Calculated properties

Calculations on Zn$_4$SeS$_3$Br$_4$ (P1, #1) with PBEsol yield an ε(0) of 8. Calculations on AlSb (aluminium antimonide) (F$\bar{4}$3m, #216) (+1.5% biaxial strain in the (110) plane, other dimensions held) with r2SCAN (remark: without LO-TO splitting) yield an ω$_{max}$(Γ) of 306 cm⁻¹. When unstrained AlSb (F-43m) is measured, the highest zone-centre phonon is 319 cm⁻¹ (infrared reststrahlen reflectivity).